Simulation summary

Within PBE, Ir2La (Fd-3m) is found to have a calculated energy band gap of 0.00 eV. As measured, Ir2La (Fd-3m) has a band gap of 0 eV (a metal, no gap).
Within PBEsol, rock-salt BaTe (Fm-3m) is found to have a unit-cell edge length a of 6.943 Å, a D_calc of 5.258 g/cm3, a mean NN distance of 3.471 Å and an average distance d_avg from Ba to the 6 nearest atoms of 3.471 Å. Experimentally, it has a = 7 Å (cF8) and a density of 5.13 g/cm³ (298 K).
GaPd2Hf (Fm-3m) was studied in PBEsol, where its mean atomic volume equals 15.9 Å³/atom.
Within LDA, Li8S3O (Pm-3m) (remark: doubtful: the cell and its end members may not have kept one structure) is found to have a Li2O–Li2S mixing energy (Fm-3m endmembers as reference) of 87.08 meV/atom.
Cu5Ca (P6/mmm) (keeping the SrCu5 lattice) was studied in PBEsol, where its lowest optical phonon frequency at Γ (imaginary shown as negative) equals 98.89 cm^-1.
B2 ZnAu was studied in r2SCAN (remark: without LO-TO splitting), where its highest phonon wavenumber at q = 0 (without LO–TO splitting) equals 136 cm^-1.
NiAgRh2 (I4/mmm) was studied in PBEsol, where its mean atomic volume equals 13.6 Å³/atom.
FeAs2 (Pnnm) was studied in PBEsol (remark: doubtful: the gap is so narrow that the bands may be inverted), where its orientationally averaged effective hole mass (harmonic average) equals 0.614 m0.
Within TPSS, cubic BAs (F-43m) is found to have a mean atomic volume of 13.9 Å³/atom. In experiments on BAs (F-43m), the volume is 13.63 Å³/atom (diffraction).
GeC (R-3m) was studied in optB86b-vdW, where its mean atomic volume equals 12.7 Å³/atom.
WZrN (P4/nmm) was studied in PBEsol, where its c-axis resistivity–mean free path product equals 14.51 10⁻¹⁶ Ω m².
ordered HgSe0.5Te0.5 (P-4m2) was studied in PBEsol, where its bulk elastic modulus equals 46 GPa.
Within PBEsol, hexagonal TaB2 is found to have a mean atomic volume of 9.1 Å³/atom. When TaB2 (P6/mmm) is measured, the volume is 8.98 Å³/atom (diffraction).
rock-salt RbI (Fm-3m) was studied in PBEsol, where its polycrystalline Poisson's ratio ν (Hill average) equals 0.294, its aggregate compressional wave velocity V_P equals 2.236 km s⁻¹, its polycrystalline shear wave velocity equals 1.208 km s⁻¹ and its Debye temperature derived from elastic moduli equals 110.0 K. In experiments on RbI (Fm-3m), the Poisson's ratio is 0.303 (rock salt, 298 K, Hill average of measured single-crystal constants, ultrasonic pulse), the longitudinal speed of sound is 2.24 km/s (298 K), the transverse speed of sound is 1.198 km/s (298 K) and the Debye temperature is 103 K (0 K).
Within PBEsol, zinc-blende ZnS (uniaxially strained by +2% along [110]) (remark: doubtful) is found to have a uniaxial stress σ (positive in tension) of 1.681 GPa.
MoPt2-type Pt2V was studied in PET-OMAD-S (machine-learned potential), where its bulk elastic modulus equals 261 GPa.
Hg2Ge (Fm-3m) was studied in PBEsol, where its single-crystal elastic constant C44 equals 1.19 GPa and its polycrystalline Poisson's ratio ν (Hill average) equals 0.476.
Within PET-OMat-S (machine-learned potential), Ti2TaRu3 (P4/mmm) (remark: without LO-TO splitting) is found to have a highest phonon wavenumber at q = 0 (without LO–TO splitting) of 309 cm^-1.
ordered Sc0.5Ga0.5N (R-3m) was studied in PET-OMAD-S (machine-learned potential), where its single-crystal elastic constant C44 equals 77.63 GPa, its polycrystalline Poisson's ratio ν (Hill average) equals 0.306, its aggregate compressional wave velocity V_P equals 7.784 km s⁻¹, its polycrystalline shear wave velocity equals 4.112 km s⁻¹ and its Debye temperature derived from elastic moduli equals 629.5 K.
Within r2SCAN+SOC, tetragonal LaC2 (biaxially strained by +2.4% in the (001) plane, cell otherwise fixed) is found to have a N(E) within ~0.2 eV of E_F of 0.342 states/eV per atom, a Fermi velocity averaged over the Fermi surface of 7.281 10⁵ m/s, a strain energy E_s of 12.45 meV/atom and an average in-plane normal stress (+ tensile, − compressive) of 4.536 GPa.
Within MEAM (force field), AlTi (P4/nmm) (4:4 superlattice) is found to have a mean atomic volume of 17.0 Å³/atom.
PtIn2 (Fm-3m) was studied in PBEsol, where its ΔE_f equals -0.48 eV/atom.
3C-SiC (F-43m) (-3.6% biaxial strain in the (001) plane, other dimensions held) was studied in revTPSS, where its conduction-band effective mass equals 0.27 m0. Experimentally, unstrained SiC (zincblende, F-43m) has an electron mass of 0.31 m_e.
Within PET-OMAD-S (machine-learned potential), Pb3CaSe4 (Pm-3m) is found to have a mean atomic volume of 27.8 Å³/atom.